BLYP gives MgPbSnSe3 [P3m1] (remark: doubtful) a mean electron effective mass of 0.28 m_e.
optB88-vdW predicts that magnesium zinc oxide (MgZnO2) [P-6m2] has a mean electron effective mass of 0.24 m_e.
PBE gives rock-salt BaS (+2% biaxial strain in the (001) plane, other dimensions held) (remark: doubtful) a mean electron effective mass of 0.45 m_e.
PBEsol gives zinc-blende GaSb (at 2 GPa) (remark: doubtful: the gap is so narrow that the bands may be inverted) a mean electron effective mass of 0.02 m_e. Experiment gives GaSb (zincblende, F-43m) at ambient pressure an electron mass of 0.041 m_e (295 K).
LDA predicts that Sn3Si5 [P-4m2] (remark: doubtful: the gap is so narrow that the bands may be inverted) has a mean electron effective mass of 0.27 m_e.
PW91+SOC predicts that scandium indium nitride (ScInN2) [P-4m2] has a mean electron effective mass of 0.27 m_e.
GFN1-xTB (tight binding) gives Cu4I3Br [P-43m] a mean electron effective mass of 0.20 m_e.
PBEsol predicts that sphalerite-type CdSe (-0.8% uniaxial strain along [001]) has a mean electron effective mass of 0.05 m_e. In experiments on CdSe (F-43m), the electron mass is 0.119 m_e (film, doped, 10.5 nm, 4.2 K, cyclotron resonance).
WC predicts that rock-salt ZnO (at 12 GPa) has a mean electron effective mass of 0.21 m_e. Experiment gives ZnO (wurtzite, P63mc) at ambient pressure an electron mass of 0.27 m_e.
PBEsol gives CdPbS2 [P-4m2] (on the lattice of CdHgS2) a mean electron effective mass of 0.44 m_e.
PBE+D3(BJ) gives ZnH2O2 [P-3m1] a mean electron effective mass of 0.34 m_e.
PBEsol predicts that BGaP2 [R3m] has a mean electron effective mass of 0.31 m_e.
LDA gives SnGeSi4 [I-4m2] (remark: doubtful: the gap is so narrow that the bands may be inverted) a mean electron effective mass of 0.26 m_e.
MS2 gives 3C-SiC [F-43m] a mean electron effective mass of 0.29 m_e. Measurements on SiC (F-43m) find an electron mass of 0.31 m_e (zincblende).
LDA gives zinc-blende SnC a mean electron effective mass of 0.08 m_e.
PBEsol gives rubidium nitride (RbN3) [P4/mmm] a mean electron effective mass of 0.62 m_e.
LDA predicts that yttrium aluminum nitride (YAlN2) [P3m1] (+2% biaxial strain in the (0001) plane) has a mean electron effective mass of 0.25 m_e.
r2SCAN gives tetragonal BaO2 [I4/mmm] (at 10 GPa) a mean electron effective mass of 0.51 m_e.
LAK gives rock-salt CaS [Fm-3m] a mean electron effective mass of 0.44 m_e.
WC gives NaLi2Bi intermetallic [Fm-3m] (on the lattice of NaLi2Sb) a mean electron effective mass of 0.26 m_e.
revTPSS gives Ga2AlP2N [I-4m2] a mean electron effective mass of 0.16 m_e.
LDA predicts that rock-salt NaBr [Fm-3m] (-0.5% biaxial strain in the (110) plane) has a mean electron effective mass of 0.30 m_e.
PBE+D3 gives zinc-blende AlAs [F-43m] (+0.8% biaxial strain in the (111) plane) a mean electron effective mass of 0.33 m_e. In experiments on unstrained AlAs (F-43m), the electron mass is 0.35 m_e (density-of-states, approximate).
PBE predicts that half-Heusler HfNiSi has a mean electron effective mass of 0.64 m_e.